First-principles data

Compound & Space group & Case & measured & Functional & Remark & Result \\
\hline
2H-ZnS & - & +1.5% uniaxial strain along [0001] & - & rev-vdW-DF2 & - & uniaxial stress, positive in tension 1.550 GPa \\
Hf2Li & I4/mmm & on the lattice of Hf2Ag & - & LDA & without LO-TO splitting & highest zone-center phonon 389 cm-1 \\
ordered MoS$_{1.5}$Se$_{0.5}$ & #156 & - & - & PBE+D3(BJ) & - & lowest optical phonon at the zone centre (negative if imaginary) 34.71 cm⁻¹; mean electronic relative permittivity 13.28; long-wavelength refractive index (mean over directions) 3.644 \\
A15 Ti$_{3}$Ir & #223 & -3% biaxial strain in the (111) plane & unstrained Ti3Ir (Pm-3n): volume = 15.64 Å³/atom (diffraction) & GGA-PBE & - & volume 15.5 Å³/atom \\
Zr$_{2}$N$_{2}$O & #139 & - & - & SevenNet-0 (machine-learned potential) & - & shear modulus (Hill average) 27.46 GPa; Young's modulus (Hill average) 77.01 GPa; highest zone-centre vibration of the computed cell 755.2 cm⁻¹; Poisson's ratio (Hill average) 0.403; longitudinal speed of sound in a polycrystal 6.396 km/s; transverse speed of sound in a polycrystal 2.583 km/s \\
trigonal Se & - & +2% biaxial strain in the (11-20) plane & unstrained Se (hexagonal chains, P3121): density = 4.81 g/cm³ (298 K); unstrained Se (γ, A8, P3121): a = 4.366, c = 4.954 Å (298 K) & PBE+D3(BJ) & - & lattice constant a 4.102 Å; lattice constant c 5.238 Å; density 5.256 g/cm³; mean distance to the nearest neighbour 2.446 Å; shortest distance from Se to its first shell of neighbours 2.443 Å; longest distance from Se to its first shell of neighbours 2.453 Å \\
HfZrSiGeO$_{8}$ & #8 & - & - & GGA-PBE & - & hole mass (harmonic mean over directions) 4.603 m_e \\
InGaPAs & #31 & - & - & GLLB-SC & - & calculated smallest direct gap 0.833 eV \\
V$_{3}$Se$_{4}$ & #12 & +2% biaxial strain in the (001) plane & - & LDA & - & density of states within about 0.2 eV of the Fermi level 0.585 states/eV per atom; spin polarisation near the Fermi level 10.03 %; largest spin moment on one atom 1.611 μB \\
In$_{2}$Ga$_{3}$AlAs$_{6}$ & #156 & - & - & r²SCAN & - & density 5.139 g/cm³; mean distance to the nearest neighbour 2.486 Å; lattice constant a 4.098 Å; lattice constant c 20.34 Å; mean distance from the As site to its 4 nearest neighbours 2.522 Å \\
ordered Mo$_{0.5}$W$_{0.5}$O$_{3}$ & #99 & - & - & GGA-PBE & doubtful & lattice constant c 4.107 Å \\
Au$_{2}$CuSn$_{3}$ & #8 & -2% biaxial strain in the (010) plane & - & r²SCAN & - & longest distance from Au to its first shell of neighbours 2.952 Å; strain normal to the (010) plane 2.318 % \\
Na4SnO3 & Cc & -2.4% biaxial strain in the (100) plane & - & GGA-PBEsol & - & hole mass (harmonic mean over directions) 1.966 m_e; energy relative to the unstrained cell 4.623 meV/atom; mean in-plane stress, positive in tension -1.800 GPa \\
Cr3Si-type Ti$_{3}$Pt & - & - & volume = 15.91 Å³/atom (diffraction) & MEAM (force field) & - & volume 16.5 Å³/atom \\
YLu$_{3}$Ni$_{4}$Sb$_{4}$ & #215 & at 3 GPa & - & GGA-PBEsol & - & calculated smallest direct gap 0.249 eV \\
ZrNbN$_{2}$ & #164 & - & - & GGA-PBEsol & - & calculated band gap 0.00 eV \\
Zn$_{3}$S$_{2}$Te & #156 & - & - & PBE0 & - & calculated smallest direct gap 2.064 eV \\
cubic PbTiO3 & Pm-3m & started as Pm-3m & - & SCAN & - & energy relative to the P4mm structure 28.65 meV/atom \\
SnGeSe2 & P21/m & Pm order with 0% unlike pairs & - & HSE06@PBE & - & calculated band gap 0.84 eV \\
Bi$_{2}$Te$_{2}$Se & - & sheet, -0.75% biaxial strain in its plane & - & PBE+D3 & - & ionization potential 5.26 eV \\
Sc$_{5}$Al$_{2}$N$_{7}$ & #12 & -1.5% biaxial strain in the (001) plane & - & GGA-PBEsol & - & energy relative to the unstrained cell 7.969 meV/atom; mean in-plane stress, positive in tension -7.893 GPa \\
SnGeSi$_{4}$N$_{8}$ & #6 & - & - & GGA-PBE & - & volume 11.9 Å³/atom \\
Na$_{3}$H$_{6}$TaO$_{7}$ & #146 & +0.8% biaxial strain in the (0001) plane & - & LDA & doubtful & hole mass (harmonic mean over directions) 4.828 m_e \\
WTi$_{2}$V$_{2}$C$_{5}$ & #160 & - & - & PET-MAD-S 1.6 (machine-learned potential) & - & lowest optical phonon at the zone centre (negative if imaginary) 74.06 cm⁻¹ \\
ordered Sn$_{0.5}$Ge$_{0.5}$S & #166 & - & - & PBE+SOC & doubtful: it includes the strain energy of another functional's geometry & formation energy -0.30 eV/atom \\
NaLiClI & R3m & - & - & WC & - & calculated smallest direct gap 3.206 eV \\
delta3-MoN & - & +1% biaxial strain in the (0001) plane & unstrained MoN (hexagonal): density = 9.18 g/cm³ (theoretical (full) density); unstrained MoN (hexagonal, N superlattice, P63mc): a = 5.725, c = 5.608 Å & GGA-PBEsol & - & lattice constant a 5.737 Å; lattice constant c 5.582 Å; density 9.182 g/cm³; mean distance to the nearest neighbour 2.134 Å; shortest distance from Mo to its first shell of neighbours 2.121 Å; longest distance from Mo to its first shell of neighbours 2.208 Å \\
Cu$_{3}$TaSe$_{2}$S$_{2}$ & #35 & +2% biaxial strain in the (001) plane & - & LDA & - & volume 20.8 Å³/atom \\
In$_{6}$PAs$_{3}$Sb$_{2}$ & #156 & -1.2% biaxial strain in the (0001) plane & - & PET-MAD-S 1.6 (machine-learned potential) & - & energy relative to the unstrained cell 2.679 meV/atom; mean in-plane stress, positive in tension -1.230 GPa \\
ordered MnCd$_{0.5}$Zn$_{0.5}$ & #123 & - & - & GGA-PBE & - & density 7.752 g/cm³; mean distance to the nearest neighbour 2.697 Å; lattice constant a 2.866 Å; lattice constant c 7.500 Å \\
BaAl$_{2}$ZrO$_{6}$ & #155 & - & - & GGA-PBEsol & - & hole mass (harmonic mean over directions) 1.028 m_e \\
LiAgF2 & R-3m & - & - & PBE+D3 & - & calculated smallest direct gap 2.955 eV \\